Simulation summary

formula & space group & system & theory & volume per atom [Å3/atom] & experiment \\
\hline
Pb3Hg3Zn2Se8 & No. 35 & - & PET-OMat-S (machine-learned potential) & 32.2 & - \\
SnZr2O6 & No. 5 & - & PBEsol & 23.7 & - \\
27R-SiC & R3m & +1.5% uniaxial strain along [0001] & PBEsol & 10.5 & unstrained SiC (27-layer polytype, R3m): volume = 10.34 Å³/atom (diffraction) \\
Mg6WSeO12 & R-3 & - & PET-OMAD-S (machine-learned potential) & 10.5 & - \\